trigonal Ga3AlAs3Sb(11-20) slab [P3m1], slab thickness = 6.2 Å / PBE+D4 / ionization potential 5.01 eV
CuAu-I GaAlAs2 / DFT (PBE) / calculated widest gap near the Fermi level 0.851 eV / calculated gap between filled and empty levels 0.851 eV
MgCu2-type ZrZn2, molybdenum dopant on a zirconium site (Mo_Zr), on 1 of 8 sublattice sites / DFT (PBE) (remark: doubtful) / density of states within about 0.4 eV of the Fermi level 0.834 states/eV per atom
rhombohedral ScInN2(11-20) slab [R-3m], slab thickness = 6.6 Å / DFT (PBE) / surface energy 1.83 J/m2
orthorhombic TaMo [Cmmm], scandium dopant on a tantalum site (Sc_Ta), on 1 of 16 sublattice sites / PET-OMat-S (machine-learned potential) / substitution energy 1.09 eV
GeSe, aluminum dopant on a germanium site (Al_Ge) in a sheet, 12.5% Al substitution / DFT (PBEsol) / work function 3.56 eV
A15 Nb3Ir / r2SCAN meta-GGA / bulk modulus 233 GPa
ilmenite TiFeO3 / r2SCAN meta-GGA / volume 10.3 Å³/atom [measured: volume = 10.53 Å³/atom (diffraction)]
tetragonal TiAu2(001) slab [I4/mmm], slab thickness = 8.5 Å / DFT (PBE) (remark: doubtful) / surface energy 1.72 J/m2
monoclinic Ti2GeSi3 [C2] / DFT (PBEsol) / density of states within about 0.4 eV of the Fermi level 0.367 states/eV per atom
tetragonal Ti6NbMoCo16 [I-42m] / DFT (PBE) (remark: doubtful: it includes the strain energy of another functional's geometry) / energy of mixing from Ti3NbCo8 and Ti3MoCo8 in the P-4m2 structure -1.038 meV/atom
rutile HfO2(001) slab, slab thickness = 11.3 Å / HSE06@PBE / electron affinity 1.65 eV [measured: HfO2 (phase not stated): electron affinity = 2.7 eV]
rock-salt NaBr(110) slab [Fm-3m], slab thickness = 8.4 Å / AM05 / electron affinity 1.85 eV [measured: NaBr (Fm-3m): electron affinity = 0.4 eV (experimental parameter quoted from the review by Poole et al.)]
Al4GeO8 [C2/m], neutral Al vacancy (4-fold site), 26-atom cell, from the pure elements / PET-OMat-S+D3(BJ) (machine-learned potential) / formation energy 12.13 eV
rhombohedral Bi2FeRuO6 [R3] / DFT (PBE) / density of states within about 0.4 eV of the Fermi level 0.666 states/eV per atom / spin polarisation near the Fermi level -20.63 % / largest spin moment on one atom 3.681 μB
trigonal VSiC2 [P3m1], neutral missing silicon atom (Va_Si) (site 2 of 2), 32-site supercell, all Δμ = 0 relative to the elemental phases / SevenNet-l3i5 (machine-learned potential) / formation energy 5.55 eV
tetragonal Ti2Rh5Cu2Al5 [P4mm] / r2SCAN meta-GGA / density of states within about 0.4 eV of the Fermi level 0.428 states/eV per atom / spin polarisation near the Fermi level 7.22 %
NbPt2Al3 [Pmc21] / DFT-LDA / density of states within about 0.4 eV of the Fermi level 0.469 states/eV per atom
CsKSBr3I3 [R3m] / SevenNet-l3i5+D3(BJ) (machine-learned potential) (remark: doubtful: the cell and its end members may not have kept one structure) / energy of mixing from K2SBr3I3 and Cs2SBr3I3 in the R3m structure 5.270 meV/atom
NbMoN2 [P3m1], neutral Mo vacancy (site 2 of 2), 32-atom cell, from the pure elements / optB88-vdW (remark: doubtful: it includes the strain energy of another functional's geometry) / formation energy 1.01 eV
tetragonal BeZn4Se5(100) slab [I-4m2], slab thickness = 4.0 Å / DFT (PBE) / surface energy 0.25 J/m2
NbSnSe4 [P-3m1] / r2SCAN meta-GGA / density of states within about 0.4 eV of the Fermi level 0.325 states/eV per atom
tetragonal MgZn4O5 [I4/mmm], gallium dopant on a zinc site (Ga_Zn) (site 2 of 2), on 1 of 20 sublattice sites / r2SCAN meta-GGA / lattice constant a 3.022 Å / lattice constant c 21.32 Å / mean distance from the doped site to its 6 nearest neighbours 2.033 Å / change in volume per atom 0.954 %
cubic PtGa [P213] / vdW-DF / density of states within about 0.2 eV of the Fermi level 0.227 states/eV per atom
trigonal GaAl2N3 [P3m1], cadmium dopant on a gallium site (Cd_Ga) (site 2 of 2), on 1 of 8 sublattice sites / PET-OMAD-S+D3(BJ) (machine-learned potential) / substitution energy 3.80 eV
trigonal InGaS2 [P-3m1], freestanding sheet, 1 monolayer / PBE+D3(BJ) / formation energy -0.59 eV/atom
tetragonal HfTiO4(110) slab [I41md], slab thickness = 4.7 Å / HSEsol / ionization potential 9.00 eV
rhombohedral Sc2GaAlO6 [R3], neutral missing aluminum atom (v_Al), 40-atom supercell / DFT (PBEsol) / mean outward shift of the defect site's first shell of neighbours 0.229 Å / largest shift of a host atom 0.288 Å
Li2SrNb2O7 [Cmcm], F substituting for O (site 1 of 4), 1 in 14 / DFT (PBEsol) / calculated widest gap near the Fermi level 1.973 eV / calculated gap between filled and empty levels 0.000 eV
rhombohedral TiHfCN [R3m], neutral missing nitrogen atom (v_N), 28-atom supercell / DFT (PBEsol) / density of states within about 0.4 eV of the Fermi level 0.276 states/eV per atom
rhombohedral CdCl2 [R-3m], freestanding sheet, 5-layer / r2SCAN+D3(BJ) (remark: doubtful) / hole mass (harmonic mean over directions) 8.302 m_e
rhombohedral Hf3Nb2CN4 [R-3m], neutral antisite niobium on the hafnium sublattice (Nb_Hf) (site 2 of 2), 40-site supercell, all Δμ = 0 relative to the elemental phases / DFT (PBEsol) / formation energy 1.32 eV